DFT results

Crystal & Symmetry & Case & Method & Calculated band gap E$_{g}$ [eV] & observed \\
\hline
4H-carborundum & - & -0.5% biaxial strain parallel to (10$\bar{1}$0) & DFT-PBEsol & 2.09 & unstrained SiC (4H, P63mc): band gap 3.2 eV (300 K) \\
CuAgZn$_{2}$ & No. 225 & in the unit cell of PdAgZn$_{2}$ & DFT-HSE06 & 0.00 & - \\
YHS$_{2}$ & No. 31 & - & HSE06+D3 & 3.34 & - \\
SnPbHf$_{2}$O$_{6}$ & No. 160 & - & LDA (VWN) & 2.55 & - \\
BaSrCa$_{3}$Te$_{5}$ & No. 8 & - & DFT-HSE06 & 2.16 & - \\
Hg$_{2}$ZnSe$_{2}$Te & No. 119 & - & DFT-HSE06 & 0.31 & - \\
ZnO2 & Pa-3 & - & DFT-PBEsol & 2.15 & ZnO2 (Pa-3): band gap 4.6 eV (nanostructure, optical absorption) \\
magnesite (MgCO3) & R-3c & -4.5% uniaxial strain along [1-100] & DFT-r2SCAN & 5.62 & - \\